Simulation summary

Experimentally, MoO2 (monoclinic distorted rutile, P21/c) has a work function of 5.15 eV (VLEED). When the (101) surface of rutile MoO2 (P42/mnm) (7.8 Å film) is calculated with DFT (LDA) (remark: doubtful), the work function is 4.39 eV. We ran BEEF-vdW on SrPb4Se5 (Immm) and found that its energy of formation is -0.91 eV per atom. We ran DFT-PBEsol on the neutral tantalum vacancy in Ta3Mo5 (Im-3m) (periodic cell with 32 atoms) and found that its density of states within about 0.4 eV of the Fermi level is 0.715 states/eV per atom. When TiTaW6 (P4/mmm) is calculated with DFT-r2SCAN, the lattice constant a is 4.492 Å and the lattice constant c is 6.355 Å. When the Ta2Nb2CN3 (11-20) surface (P-3m1) (thickness t = 6.1 Å) is calculated with HSE12, the theoretical band gap is 0.00 eV. When the neutral germanium vacancy (next to 2 Si and 2 Sn) in Sn5Ge2Si5 (P1) (24-atom cell, chemical potentials of the pure elements) is calculated with DFT-r2SCAN (remark: doubtful), the defect formation energy is 2.17 eV. We ran AM05 on barium-site lanthanum (12-fold site) in Ba8Sr6Ir (R-3) (site fraction 1/16) (remark: doubtful: it includes the strain energy of another functional's geometry) and found that its substitution energy is 0.94 eV. We ran r²SCAN+SOC on the Y6GaAs2 (10-10) surface (P-62m) (thickness t = 6.8 Å) (remark: doubtful: it includes the strain energy of another functional's geometry) and found that its surface energy is 0.79 J/m². We ran DFT-PBEsol on the Co4Al5Si (010) surface (C2/m) (thickness t = 7.9 Å) and found that its work function is 4.74 eV. When Be2Sn2P3As (C2) is calculated with DFT-HSE06, the theoretical widest gap near the Fermi level is 1.524 eV and the theoretical gap between filled and empty levels is 1.524 eV. When Co17NiP9 (Cm) is calculated with PBEsol+DMFT, the largest lasting moment of a d shell in the paramagnet is 0.484 μB and the largest instantaneous moment of a d shell is 1.464 μB. We ran DFT-HSE06 on a neutral selenium antisite on the gallium site in a sheet of Ni5GaSe2 (32-atom cell, chemical potentials of the pure elements) (remark: doubtful: it includes the strain energy of another functional's geometry) and found that its defect formation energy is 1.99 eV. We ran PET-MAD-S 1.6 (machine-learned potential) on a neutral La vacancy in LaRh2B2N (I4/mmm) (30-atom cell, from the pure elements) and found that its defect formation energy is 4.21 eV. We ran OFR2 on Hf2Ge (I4/mcm) and found that its density of states within about 0.4 eV of the Fermi level is 0.431 states/eV per atom. When indium-site thallium in ScPtPdIn (F-43m) (site fraction 1/8) is calculated with DFT-r2SCAN, the lattice constant a is 6.545 Å, the mean distance from the doped site to its 8 nearest neighbours is 2.887 Å and the change in volume per atom is 0.394 %. We ran DFT-HSE06 on a (101) film of BaCaAsF (about 8 Å thick (on the ordered crystal's own axes)) and found that its ionization potential is 3.76 eV.